crystal & symmetry & system & functional & remark & result & expt. \\
\hline
MoSSe & Cm & at 1.5 GPa & r2SCAN+D3(BJ) & - & computed band gap 0.7 eV & MoSSe (P3m1): optical gap = 1.78 eV (film, 1 layer, 0 K, photoluminescence of the neutral exciton) \\
rhombohedral AuIn$_{2}$Sn$_{2}$Sb & R3m, no. 160 & -1.2% (0001) biaxial strain & GGA-PBEsol & doubtful & E(ε) − E(0) 1.510 meV/atom & - \\
rhombohedral PbZn$_{2}$I$_{6}$ & R3m, no. 160 & - & MACE-MPA-0+D3(BJ) (machine-learned potential) & - & lowest Γ-point phonon frequency excluding acoustic modes (imaginary reported as negative) 15.48 cm^-1 & - \\
cubic Ta$_{6}$GaPb & Pm$\bar{3}$, no. 200 & - & PET-OMat-S (machine-learned potential) & - & formation energy 0.1 eV/atom & - \\
cubic NbV$_{4}$Mo & F$\bar{4}$3m, no. 216 & - & RPBE & doubtful & density of states N(E) averaged over approximately E$_{F}$ ± 0.2 eV 0.564 states/eV per atom & - \\
trigonal Pb$_{2}$STe & P3m1, no. 156 & - & PBE0 & - & computed band gap 0.9 eV & - \\
calcite-type CMnO3 & - & - & GGA-PBEsol & - & m$_{e}$* 1.42 mₑ & - \\
bcc Na & - & - & GGA-PBEsol & - & average volume per atom 36 Å3/atom & volume = 37.98 Å³/atom (78 K, diffraction) \\
SbBiSeTe$_{2}$ & - & free-standing 2D crystal & r2SCAN meta-GGA & doubtful: it includes the strain energy of another functional's geometry & formation energy -0.2 eV/atom & - \\
rhombohedral Al4C3 & R-3m & +4.5% biaxial strain in the (0001) plane & GGA-PBE & - & (0001) out-of-plane strain -1.262 % & - \\
cubic YSn$_{3}$ & - & - & r2SCAN meta-GGA & - & avg. Fermi velocity v$_{F}$ 7.651 10⁵ m/s; Hill-averaged shear modulus G$_{H}$ 19.46 GPa; Hill Young's modulus E$_{H}$ 52.99 GPa; elastic stiffness constant C$_{11}$ 77.96 GPa; elastic stiffness constant C$_{12}$ 56.82 GPa; elastic stiffness constant C$_{44}$ 29.25 GPa & - \\
trigonal HfPtSe$_{4}$ & P$\bar{3}$m1, no. 164 & - & PBE+D3(BJ) & - & average volume per atom 22 Å3/atom & - \\
trigonal ZnS & P3m1, no. 156 & -3.6% (0001) biaxial strain & HSE06@PBE & - & computed minimum direct band gap 3.340 eV & unstrained ZnS (zincblende, F-43m): band gap = 3.66 eV (300 K, direct) \\
AgCuIn2 & Pmm2 & at 8 GPa & GGA-PBEsol & - & average volume per atom 17 Å3/atom & - \\
trigonal Ca$_{2}$PbF$_{6}$ & P$\bar{3}$m1, no. 164 & -0.5% (11$\bar{2}$0) biaxial strain & SevenNet-0 (machine-learned potential) & - & average volume per atom 15 Å3/atom & - \\
TiSi2O6 & C2 & -0.8% uniaxial strain along [010] & rigid-ion Morse (force field) & - & average volume per atom 14 Å3/atom & - \\
hexagonal ZnSe & - & +1% (0001) biaxial strain & GGA-PBEsol & - & a-axis lattice constant 4.020 Å; c 6.500 Å; calculated density 5.271 g/cm^3; avg. NN distance r$_{NN}$ 2.449 Å; shortest Zn nearest-neighbour distance 2.449 Å; longest Zn bond length in the first coordination shell 2.455 Å & unstrained ZnSe (wurtzite, P63mc): a = 3.996 Å (298 K, metastable phase), density = 5.266 g/cm³ \\
orthorhombic BaCaNb$_{2}$O$_{6}$ & Pmmm, no. 47 & same cell size and shape as BaCaTi$_{2}$O$_{6}$ & GGA-PBEsol & - & avg. NN distance r$_{NN}$ 2.120 Å; mean Nb-site bond distance (CN = 6) 1.967 Å & - \\
tetragonal SrTe$_{2}$ & I4/mcm, no. 140 & - & WC & - & Hill-averaged shear modulus G$_{H}$ 20.02 GPa; Hill Young's modulus E$_{H}$ 51.18 GPa; elastic stiffness constant C$_{11}$ 62.16 GPa; elastic stiffness constant C$_{12}$ 42.70 GPa; elastic stiffness constant C$_{13}$ 22.16 GPa; elastic stiffness constant C$_{33}$ 54.24 GPa & - \\
NaAgCl2 & P3m1 & - & DFT-LDA & - & m$_{e}$* 0.35 mₑ & - \\
AuIn2Sn2 & I4/mmm & - & GGA-PBEsol & - & computed band gap 0.0 eV & - \\
Sn2W2S7Se & Pm & - & PBE+D3(BJ) & - & average volume per atom 20 Å3/atom & - \\
orthorhombic Ru$_{2}$IrNi & Pmm2, no. 25 & - & PET-OMat-S (machine-learned potential) & without LO-TO splitting & highest-frequency Γ mode without LO–TO splitting 244 cm^-1 & - \\
TaFe3 & Fm-3m & - & MACE-MPA-0 (machine-learned potential) & - & average volume per atom 13 Å3/atom & - \\
Pd3Ag3Sn2 & Pmm2 & - & SevenNet-l3i5 (machine-learned potential) & - & formation energy -0.3 eV/atom & - \\
cubic K$_{8}$Te$_{3}$Se & Pm$\bar{3}$m, no. 221 & - & HSE06@PBE & - & computed minimum direct band gap 2.786 eV & - \\
monoclinic Zr$_{2}$SiGe & C2/m, no. 12 & - & optB88-vdW & - & formation energy -0.6 eV/atom & - \\
orthorhombic ZrTi$_{4}$N$_{5}$ & Immm, no. 71 & - & SCAN & - & density of states N(E) averaged over approximately E$_{F}$ ± 0.2 eV 0.402 states/eV per atom & - \\
rhombohedral YSc$_{2}$In$_{2}$N$_{5}$ & R3m, no. 160 & R3m atomic arrangement with 25% mixed pairs & PET-OMat-S (machine-learned potential) & - & average volume per atom 13 Å3/atom & - \\
anatase HfO$_{2}$ & - & - & PET-MAD-S 1.6 (machine-learned potential) & - & Hill-averaged shear modulus G$_{H}$ 38.95 GPa; Hill Young's modulus E$_{H}$ 109.1 GPa; elastic stiffness constant C$_{11}$ 354.9 GPa; elastic stiffness constant C$_{12}$ 103.0 GPa; elastic stiffness constant C$_{13}$ 137.3 GPa; elastic stiffness constant C$_{33}$ 217.0 GPa & HfO2 (P21/c): shear modulus = 109.2 GPa (powder, sonic resonance at room temperature); HfO2 (monoclinic, P21/c): Young's modulus = 240 GPa (298 K) \\
orthorhombic tridymite (SiO$_{2}$) & C222$_{1}$, no. 20 & uniaxially strained by +4.5% along [010] & PBE+D4 & doubtful & direction-averaged hole mass m$_{h}$ (harmonic mean) 2.303 mₑ & - \\
hexagonal Fe$_{2}$OS & P$\bar{6}$m2, no. 187 & at 10 GPa & r2SCAN meta-GGA & doubtful & avg. Fermi velocity v$_{F}$ 3.086 10⁵ m/s & - \\